| Formula | Space group | System | Method | Remark | Highest optical phonon frequency at Γ [cm⁻¹] | experiment |
|---|---|---|---|---|---|---|
| Ir<sub>4</sub>P<sub>4</sub>Te<sub>3</sub>S | R3, rhombohedral | +1.5% biaxial strain in the (0001) plane | r2SCAN | without LO-TO splitting | 393 | - |
| CaAl2O4 | P21/m | - | PBEsol | without LO-TO splitting | 734 | - |
| Ruddlesden–Popper Sr<sub>3</sub>Ti<sub>2</sub>O<sub>7</sub> | - | +1.6% biaxial strain in the (001) plane, other dimensions held | r2SCAN+D3(BJ)-ATM | without LO-TO splitting | 688 | - |
| TeO2 | Fdd2 | +4.5% shear strain between [100] and [010] | PBEsol | doubtful: it relaxed to a cell whose proportions differ from the given one's by over 8%; without LO-TO splitting | 706 | TeO2 (P41212): highest zone-centre phonon 786 cm⁻¹ (at 85 K, by Raman scattering, on a single crystal) |
| CaLiScIn | F-43m | - | optB88-vdW | without LO-TO splitting | 267 | - |
| PtMn3B2 | Fmm2 | - | MACE-MPA-0 (machine-learned potential) | without LO-TO splitting | 495 | - |
| LaAsO<sub>3</sub> | R3m, rhombohedral | - | r2SCAN | without LO-TO splitting | 750 | - |
| PdSe<sub>2</sub>Br<sub>2</sub>Cl<sub>4</sub> | P-1, triclinic | at 2 GPa | rVV10 | without LO-TO splitting | 360 | - |